## orthorhombic PbLuO$_2$Br (No. 63)
r2SCAN+rVV10 results
formation enthalpy: -2.38 eV atom⁻¹

## Mg4VO5 (I4/mmm)
r2SCAN results
formation enthalpy: -2.81 eV atom⁻¹

## cubic Ba$_2$MnTeO$_6$ (No. 225)
HSE06 results
formation enthalpy: -2.17 eV atom⁻¹

## orthorhombic uranyl chloride (No. 62)
r2SCAN+rVV10 results
formation enthalpy: -2.65 eV atom⁻¹
measured: formation enthalpy = -1243.2 kJ/mol (powder, 298.15 K, solution calorimetry)

## tetragonal barium copper sulfide (Ba$_2$Cu$_8$S$_7$) (No. 119)
r2SCAN results
formation enthalpy: -0.75 eV atom⁻¹

## trigonal zirconium tantalum carbide (Zr$_5$TaC$_3$) (No. 157)
r2SCAN results
formation enthalpy: -0.66 eV atom⁻¹

## orthorhombic Na$_5$WO$_4$N (No. 36)
r2SCAN+rVV10 results
formation enthalpy: -1.74 eV atom⁻¹

## triclinic LiMn$_2$O$_2$(AsO$_4$) (No. 2)
r2SCAN+U results
formation enthalpy: -1.88 eV atom⁻¹

## rhombohedral sodium lutetium bismuth sulfide (Na$_2$LuBiS$_4$) (No. 166)
r2SCAN+rVV10 results
formation enthalpy: -1.51 eV atom⁻¹

## hexagonal intermetallic TiNiGa (No. 189)
PBE results
formation enthalpy: -0.55 eV atom⁻¹

## rhombohedral potassium gallium telluride (K$_2$Ga$_3$Te$_4$) (No. 166)
r2SCAN+rVV10 results
formation enthalpy: -0.69 eV atom⁻¹

## K3TcO2F3 (P4/mmm)
r2SCAN results
formation enthalpy: -2.46 eV atom⁻¹

## high-pressure lithium cobalt phosphate
r2SCAN+U results
formation enthalpy: -2.28 eV atom⁻¹

## orthorhombic barium copper cadmium oxide (BaCu$_4$CdO$_4$) (No. 20)
r2SCAN results
formation enthalpy: -1.11 eV atom⁻¹

## tetragonal AgCuInGaSe$_4$ (No. 82)
r2SCAN+rVV10 results
formation enthalpy: -0.53 eV atom⁻¹

## monoclinic LiFe$_2$OF$_5$ (No. 8)
PBE+U results
formation enthalpy: -2.54 eV atom⁻¹

## monoclinic LiAgCuMnO$_4$ (No. 6)
r2SCAN+U results
formation enthalpy: -1.39 eV atom⁻¹

## orthorhombic cesium chromium zirconium fluoride (CsCrZrF$_7$) (No. 38)
r2SCAN+U results
formation enthalpy: -3.46 eV atom⁻¹

## cubic cesium thallium vanadium fluoride (Cs$_2$TlVF$_6$) (No. 225)
r2SCAN+U results
formation enthalpy: -2.95 eV atom⁻¹

## KBaSb (F-43m)
r2SCAN+rVV10 results
formation enthalpy: -0.96 eV atom⁻¹

## trigonal Os$_2$SbO$_6$ (No. 162)
r2SCAN+rVV10 results
formation enthalpy: -1.10 eV atom⁻¹

## L12 Pt3Ga (Pm-3m)
PBE results
formation enthalpy: -0.43 eV atom⁻¹
measured: formation enthalpy = -165 kJ/mol (powder, direct synthesis calorimetry at 1373 K)

## La4LuIrPb2 (I4/mcm)
r2SCAN results
formation enthalpy: -0.71 eV atom⁻¹

## cubic potassium rhodium oxide (KRhO$_3$) (No. 221)
r2SCAN results
formation enthalpy: -0.97 eV atom⁻¹

## B2 PrZn
PBE results
formation enthalpy: -0.31 eV atom⁻¹

## rhombohedral gold scandium selenide (AuScSe$_2$) (No. 166), NSP calculation
r2SCAN+rVV10 results
formation enthalpy: -0.96 eV atom⁻¹

## tetragonal platinum gallium iodide (Pt$_2$GaI$_7$) (No. 80)
r2SCAN+D4 results
formation enthalpy: -0.25 eV atom⁻¹

## orthorhombic intermetallic CaNiAl$_2$ (No. 63)
r2SCAN results
formation enthalpy: -0.50 eV atom⁻¹

## cubic sodium gold oxide (Na$_3$AuO) (No. 221)
r2SCAN results
formation enthalpy: -0.92 eV atom⁻¹

## monoclinic osmium pentachloride (No. 12)
r2SCAN+rVV10 results
formation enthalpy: -0.68 eV atom⁻¹

## monoclinic yttrium osmium iridium boride (Y$_2$OsIr$_3$B$_4$) (No. 5)
PBE results
formation enthalpy: -0.69 eV atom⁻¹

## tetragonal tungsten chromium silicide (W$_3$CrSi$_8$) (No. 123)
r2SCAN results
formation enthalpy: -0.28 eV atom⁻¹